Simulation summary

At the r2SCAN meta-GGA level, Zn12Ag6Mg [R-3m, #166] shows a V/N of 15.6 A^3/atom. According to r2SCAN meta-GGA, HfTa2Ru3 [Cmmm] has a V/N of 16.1 A^3/atom. At the r2SCAN meta-GGA level, ThNa2P2 [P-3m1, #164] shows a V/N of 24.6 A^3/atom. At the r2SCAN meta-GGA level, Sr2Zn5Si [Cmcm] shows a V/N of 20.9 A^3/atom. According to r2SCAN+rVV10, SrTlNaI4 [Imma, #74] has a V/N of 41.5 A^3/atom. Experimentally, C6H8CdCl2N2 (P21/m) has a volume of 11.86 Å³/atom (293 K, diffraction). According to r2SCAN+rVV10, C6H8CdCl2N2 [P2_1/m, #11] has a V/N of 11.4 A^3/atom. At the r2SCAN+rVV10 level, SrAsSe2F [P4/nmm, #129] shows a V/N of 21.9 A^3/atom. According to r2SCAN meta-GGA, Nb8Fe2PdSb4 [I-42m] has a V/N of 18.4 A^3/atom. According to r2SCAN+rVV10, C16H22ORu [P-1] has a V/N of 8.0 A^3/atom. At the r2SCAN+rVV10 level, Au2PtF8 [P-1, #2] shows a V/N of 13.8 A^3/atom. At the r2SCAN meta-GGA level, Mn4Ni8Ga3Ge [R-3m] shows a V/N of 12.0 A^3/atom. According to r2SCAN meta-GGA, InZnSc [P6_3/mmc, #194] has a V/N of 19.8 A^3/atom.